Compound & Space group & System & Theory & Result & measured \\
\hline
tetragonal LiPN₂ & I4̄2d, tetragonal & - & r²SCAN+rVV10 & density 2.97 g/cm³; energy above competing phases -216 meV/atom; cohesive energy 4.70 eV/atom & - \\
trigonal NiCoTe₂ & P3̄m1, trigonal & - & r²SCAN & magnetic moment 0.0 μB per atom & - \\
rhombohedral CaTi(BO₃)₂ & R3̄, rhombohedral & - & HSE06 & calculated band gap 5.0 eV & - \\
chalcopyrite CdSnP₂ & - & - & an optimally tuned hybrid (PBE-based, with a spin-orbit correction) & calculated excess of the least direct gap over the band gap, by the optimally tuned hybrid 0.00 eV & - \\
monoclinic AlNbO₄ & C2/m, monoclinic & element: H & the filling of voids (r²SCAN) & H atoms taken up per formula unit 1 & - \\
trigonal Hf₂TiN₃ & P3̄m1, trigonal & - & r²SCAN & volume 11 Å³ per atom & - \\
(110)-oriented cubic MgNbFe₄ surface & F4̄3m, cubic & - & r²SCAN & surface energy 2.3 J/m² & - \\
trigonal Li₂MnO₂ & P3̄m1, trigonal & neutral missing O atom, in the oxygen-rich limit & r²SCAN+U & formation energy 6.3 eV & - \\
Li2SrSiS4 & I-42m & - & r²SCAN & calculated band gap 3.2 eV & band gap 3.94 eV (powder, 295 K, diffuse reflectance) \\
monoclinic La₃Re₂O₁₀ & C2/m, monoclinic & neutral missing O atom & r²SCAN & change of the net moment by a vacancy 0.00 μB & - \\
tetragonal SrMgAg₅ & I4̄m2, tetragonal & - & revTPSS & formation energy -0.2 eV per atom & - \\
tetragonal NaLiS & P4/nmm, tetragonal & - & evGW0 & calculated band gap 5.6 eV & - \\
cubic MnAuSn & F4̄3m, cubic & - & r²SCAN & calculated band gap 0.0 eV & - \\
monoclinic Pb₁₅ZnO₁₆ & Cm, monoclinic & - & HSE06+D3 & calculated band gap with spin-orbit coupling 2.91 eV; density 9.68 g/cm³; energy above competing phases 48 meV/atom & - \\
hexagonal LaNi₃In₂ & P6̄2m, hexagonal & - & r²SCAN & density 8.36 g/cm³; energy above competing phases 39 meV/atom; cohesive energy 4.12 eV/atom; states at Fermi level 0.82 per eV per atom & - \\
hexagonal Lu₃Co₁₁B₄ & P6/mmm, hexagonal & - & r²SCAN & density 9.78 g/cm³; energy above competing phases 31 meV/atom; cohesive energy 5.30 eV/atom; states at Fermi level 0.61 per eV per atom & - \\